First-principles data

Within r²SCAN, cubic Ba2CuSbO6 in Fm-3m, No. 225 is found to have a maximum local moment m_max of 0.90 μB, a magnetization of 0.00 T, an unsigned degree of spin polarisation at E_F of 0.0 % and a FM stabilisation energy against the most favourable competing order of -74.9 meV per magnetic atom.
Within r²SCAN, monoclinic SrLaCuCrO5 in C2/m, No. 12 is found to have a maximum local moment m_max of 2.26 μB, a magnetization of 0.00 T and a FM stabilisation energy against the most favourable competing order of -83 meV per magnetic atom.
tetragonal Fr2Rb2V3F10 in I4/mmm, No. 139 was studied in r²SCAN+U, where its maximum local moment m_max equals 2.28 μB, its magnetization equals 0.00 T and its FM stabilisation energy against the most favourable competing order equals -26 meV per magnetic atom.
Within r²SCAN, hexagonal gadolinium hydroxide is found to have a maximum local moment m_max of 6.91 μB, a magnetization of 0.00 T and a FM stabilisation energy against the most favourable competing order of -1 meV per magnetic atom. Measurements on Gd(OH)3 (P63/m) find a saturation moment per atom of 0.9986 μB (powder, in a saturating field, 2 K, SQUID magnetisation).